Be5Ti [P6/mmm], on the lattice of Be5Hf; PBEsol; e-ph resistivity at room temperature (I ∥ ab): 29.92 micro-ohm cm; c-axis ρ_e-ph at room temperature: 30.06 micro-ohm cm; electron-phonon coupling constant λ: 0.311; electron mean free path (EMFP) at room temperature: 7.526 nm
Y2GaSi2 [Immm]; vdW-DF3-opt1; atomic volume: 20.1 A^3/atom
chalcopyrite AgGaS2; MACE-MPA-0 (machine-learned potential); atomic volume: 22.2 A^3/atom [expt.: volume = 21.30 Å³/atom (diffraction)]
TiRh2 [Cmmm], (001) plane strained biaxially by +1%; PET-OMAD-S (machine-learned potential); wavenumber of the lowest-lying optical phonon at the Brillouin zone centre (negative if imaginary): 107.4 cm^-1
ScSb2S4Br [C2/m]; BEEF-vdW; heat of formation: -0.93 eV per atom
Sc2TiGaO [P4/mmm]; HSE06; wavenumber of the lowest-lying optical phonon at the Brillouin zone centre (negative if imaginary): 127.8 cm^-1
MgDy2Co2 [Immm], at 1.5 GPa; PBEsol; N(E) within ~0.2 eV of E_F: 2.962 states/eV per atom; degree of spin polarisation around E_F: -79.06 %; largest local spin magnetic moment μ_spin: 4.753 Bohr magnetons
YZnGa [P6_3mc]; LDA; computed energy gap: 0.00 eV
LaCo2PtAl2 [Cccm]; OFR2; heat of formation: -0.61 eV per atom
CsCaCO3F [P-6m2]; LDA; average electron effective mass: 0.51 mₑ
IrSnSe4 [C2/m], (100) plane strained biaxially by +1.6%; vdW-DF-cx; atomic volume: 23.8 A^3/atom
Pb3P4 [P-43m]; LDA (remark: doubtful: it includes the strain energy of another functional's geometry); heat of formation: 0.39 eV per atom
CaReF6 [R-3], (11-20) plane strained biaxially by -2%; HSE06; wavenumber of the lowest-lying optical phonon at the Brillouin zone centre (negative if imaginary): 35.38 cm^-1
ScPt2Sn [I4/mmm]; PET-OMAD-S (machine-learned potential) (remark: without LO-TO splitting); highest Γ-point phonon frequency: 209 cm^-1
Li3InAl2Se6 [I-4]; LDA; average electron effective mass: 0.26 mₑ
KRhTe2 [P-3m1]; AM05; heat of formation: -0.57 eV per atom
CrMoSi4C6 [P3m1]; PBEsol; shear sound speed (polycrystalline): 5.305 km s⁻¹; elastic Debye temperature θ_D: 794.2 K
BaSrCdAs2 [Cmc2_1]; TASK; computed minimum direct band gap: 1.632 eV
LaMgZn2Al2 [P-3m1]; PBEsol; elastic stiffness coefficient c33: 100.3 GPa; elastic stiffness coefficient c44: 32.88 GPa; isotropically averaged Drude plasma energy: 4.240 eV; in-plane Drude plasma frequency: 4.019 eV; Drude plasma frequency for light polarized along c: 4.652 eV; (ρλ)_avg over directions: 15.41 10⁻¹⁶ Ω m²
VW [Pm-3m], (1,1) superlattice; PET-OMAD-S (machine-learned potential); atomic volume: 14.2 A^3/atom
Ti4Fe [I4/m], external pressure of 12 GPa; HSE06; computed energy gap: 0.00 eV
SnSi6C [P-42m]; PBEsol; elastic stiffness coefficient c44: 49.49 GPa; Hill-averaged Poisson ratio: 0.297; H_V (empirical estimate): 6.831 GPa; longitudinal wave velocity of the polycrystalline aggregate: 6.833 km s⁻¹; shear sound speed (polycrystalline): 3.671 km s⁻¹; elastic Debye temperature θ_D: 461.4 K
Mg4InGaAs2N8 [Pm]; r2SCAN; wavenumber of the lowest-lying optical phonon at the Brillouin zone centre (negative if imaginary): 113.1 cm^-1; direction-averaged optical dielectric constant: 4.847; zero-frequency electronic refractive index (directional average): 2.201
AlB3AsSb3 [Pmm2]; PBEsol; atomic volume: 19.2 A^3/atom